Simulation summary

beta-Mg$_{2}$Si, -0.75% strain applied along the [110] axis / GW (G₀W₀@PBE) / theoretical band-gap energy 0.5 eV; vs measured: unstrained Mg2Si (antifluorite, Fm-3m): band gap = 0.77 eV (0 K, indirect)
Ti2Ga in P63/mmc, -4.5% biaxial strain in the (0001) plane / PBE+SOC / theoretical band-gap energy 0.0 eV
ZnHgTe2 in P-4m2 / mBJ / theoretical band-gap energy 1.1 eV
NaSn in P4/mmm / DFT-LDA / theoretical band-gap energy 0.0 eV
rock-salt ScSe in Fm$\bar{3}$m, #225 / vdW-DF-C09 / theoretical band-gap energy 0.0 eV
tetragonal In$_{3}$P$_{2}$N in I$\bar{4}$m2, #119 / HSE06 hybrid DFT / theoretical band-gap energy 0.3 eV
tetragonal GeO$_{2}$ in I4$_{1}$/amd, #141 / GW (G₀W₀@PBE) / theoretical band-gap energy 4.5 eV; vs measured: GeO2 (rutile, P42/mnm): band gap = 4.68 eV
trigonal ZnSiN$_{2}$ in P3m1, #156, (10$\bar{1}$0) biaxial strain, ε = +2% / DFT (PBE) / theoretical band-gap energy 0.4 eV
Li2PdO2 in Immm / PBE0@PBE / theoretical band-gap energy 3.8 eV
B3 AlP / r2SCAN meta-GGA / theoretical band-gap energy 1.9 eV; vs measured: band gap = 2.45 eV (300 K, indirect absorption edge)
wurtzite ZnO, (0001) biaxial strain, ε = +3.6% / GW (G₀W₀@PBE) / theoretical band-gap energy 1.9 eV; vs measured: unstrained ZnO (P63mc): band gap = 3.4 eV (0 K)
3C-SiC in F$\bar{4}$3m, #216, +1% strain applied along the [001] axis / HSE06@PBE / theoretical band-gap energy 2.2 eV; vs measured: unstrained SiC (3C, F-43m): band gap = 2.36 eV (approximate)
hcp Ag, +3% strain applied along the [1$\bar{1}$00] axis / revPBE / theoretical band-gap energy 0.0 eV; vs measured: unstrained Ag (phase not stated): band gap = 0 eV (a metal, no gap)
trigonal Pt$_{2}$Al$_{3}$ in P$\bar{3}$m1, #164, -0.5% strain applied along the [0001] axis / r2SCAN meta-GGA / theoretical band-gap energy 0.0 eV
KTaO3 in Pm-3m, -1.2% biaxial strain in the (001) plane / WC / theoretical band-gap energy 2.1 eV; vs measured: KTaO3 (Pm-3m): band gap = 3.6 eV (n-type)
Ca2SO in P4/mmm / DFT (PBEsol) / theoretical band-gap energy 2.2 eV